DFT results

compound, symmetry, case, lab value, method, atomic volume [Å3/atom]
Pt2RhZn, #123, -, -, PET-MAD-S 1.6 (machine-learned potential), 14.4
MoSe4W, #187, -, -, r2SCAN+D3(BJ), 20.5
AsB4P3, #8, -, -, r2SCAN, 12.2
Al2NP, #160, -, -, revTPSS, 15.1
Al3AsGaSb3, #38, at a pressure of 1 GPa, -, PET-OMAD-S (machine-learned potential), 27.0
h-boron nitride, -, +3.6% axial strain in the [1-100] direction, unstrained BN (P63/mmc): volume = 9.04 Å³/atom (diffraction), r2SCAN+rVV10, 9.0
AuCuGa2Te4, #121, -, -, PBEsol, 28.1
Hg2Mg2S3Se, #160, -, -, HISS, 24.8